Computed values

Crystal & Symmetry & System & Theory & Calculated E$_{gap}$ [eV] & lab value \\
\hline
Br2 Li1 Rb1 & #129 & - & hybrid DFT (HSE06) & 5.0 & - \\
delafossite CuGaO2 & R-3m & (10-10) surface, 4.3 Å film & DFT (r2SCAN) & 0.0 & bulk CuGaO2 (R-3m): band gap 2.55 eV (powder, optical absorption) \\
Mg4Ga2N & I41/amd & - & DFT (r2SCAN) & 0.0 & - \\
As1 Bi1 Ga2 & #122 & (110) facet, 14.9 Å thick layer & DFT (PBEsol) & 0.2 & - \\
K5 P2 Rb1 & #156 & (11$\bar{2}$0) facet, 11.3 Å thick layer & hybrid DFT (HSE06) & 0.4 & - \\
Ir1 Nb5 Rh4 & #123 & (101) facet, 11.2 Å thick layer & hybrid DFT (HSE06) & 0.0 & - \\
MgZn2Se2Te & Imm2 & (100) surface, 8.3 Å film & HLE17 & 2.9 & - \\
RuWO5 & Pmma & (110) surface, 4.0 Å film & N12 & 0.0 & - \\